{"formula": "Lu2ZnO4", "sg": "No. 227", "xc": "r2SCAN", "incompressibility [GPa]": 143}
{"formula": "SrLaMnSbO6", "sg": "No. 7", "xc": "r²SCAN+U", "incompressibility [GPa]": 143}
{"formula": "IrPt2Ga8", "sg": "No. 12", "xc": "r2SCAN", "incompressibility [GPa]": 113}
{"formula": "Ta2VW5", "sg": "No. 139", "xc": "r2SCAN", "incompressibility [GPa]": 274}
{"formula": "ZrNi2Si3", "sg": "No. 139", "xc": "r2SCAN", "incompressibility [GPa]": 173}
{"formula": "NbVMo", "sg": "No. 107", "observed": "NbVMo (alloy, Im-3m): bulk modulus 223.1 GPa (from elastic constants measured by in-situ neutron diffraction)", "xc": "r2SCAN", "incompressibility [GPa]": 206}
{"formula": "Ca3(SeO4)(TeO3)2", "sg": "P21", "xc": "r2SCAN", "incompressibility [GPa]": 47}
{"formula": "GdAu3Al7", "sg": "No. 167", "xc": "r2SCAN", "incompressibility [GPa]": 112}
{"formula": "Sn5PSe4", "sg": "I4/mmm", "xc": "r²SCAN+rVV10", "incompressibility [GPa]": 54}
{"formula": "SrZnBi2", "sg": "No. 139", "xc": "r²SCAN+rVV10", "incompressibility [GPa]": 40}
{"formula": "Co2PS3", "sg": "No. 4", "xc": "r2SCAN", "incompressibility [GPa]": 135}
{"formula": "SrMgPdSn2", "sg": "No. 129", "xc": "r2SCAN", "incompressibility [GPa]": 59}
{"formula": "HfPdIn", "sg": "No. 189", "xc": "r2SCAN", "incompressibility [GPa]": 141}
{"formula": "KCaRhH6", "sg": "No. 216", "xc": "r2SCAN", "incompressibility [GPa]": 39}
{"formula": "Fe4CoNi", "sg": "No. 12", "xc": "r2SCAN", "incompressibility [GPa]": 187}
{"formula": "Ba2Cd(HPO4)2(H2PO4)2", "sg": "P21/c", "xc": "r2SCAN", "incompressibility [GPa]": 60}
{"formula": "Ni2Rh2AsP", "sg": "No. 99", "xc": "r2SCAN", "incompressibility [GPa]": 219}
{"formula": "C10H10BrClN2OS", "sg": "No. 2", "xc": "r²SCAN+rVV10", "incompressibility [GPa]": 13}
{"formula": "La3Pd4Al2", "sg": "C2/m", "xc": "r2SCAN", "incompressibility [GPa]": 85}
{"formula": "BaMoFeP2", "sg": "No. 119", "xc": "r2SCAN", "incompressibility [GPa]": 84}
{"formula": "MgNiPt2O6", "sg": "Cmmm", "xc": "r²SCAN+U", "incompressibility [GPa]": 218}
{"formula": "Al(OH)2I·2H2O", "sg": "No. 15", "xc": "r²SCAN+rVV10", "incompressibility [GPa]": 24}
{"formula": "BiCoPtO6", "sg": "No. 163", "xc": "r²SCAN+U", "incompressibility [GPa]": 136}
{"formula": "LaRh6Sn4", "sg": "No. 187", "xc": "r2SCAN", "incompressibility [GPa]": 157}
{"formula": "NiRhPt2", "sg": "No. 123", "xc": "r2SCAN", "incompressibility [GPa]": 243}
{"formula": "CrRh5Ga4", "sg": "No. 47", "xc": "r2SCAN", "incompressibility [GPa]": 202}
{"formula": "Ba2NiCuSb2", "sg": "No. 187", "xc": "r²SCAN+rVV10", "incompressibility [GPa]": 55}
{"formula": "Pd5Se8", "sg": "No. 216", "xc": "r2SCAN", "incompressibility [GPa]": 63}
{"formula": "HfFe4Sn", "sg": "F-43m", "xc": "r2SCAN", "incompressibility [GPa]": 83}
{"formula": "TiVMoAl", "sg": "No. 216", "xc": "r2SCAN", "incompressibility [GPa]": 156}
{"formula": "La4Al3O10", "sg": "I4/mmm", "xc": "r2SCAN", "incompressibility [GPa]": 195}
{"formula": "Ca2Rh3As", "sg": "No. 166", "xc": "r2SCAN", "incompressibility [GPa]": 127}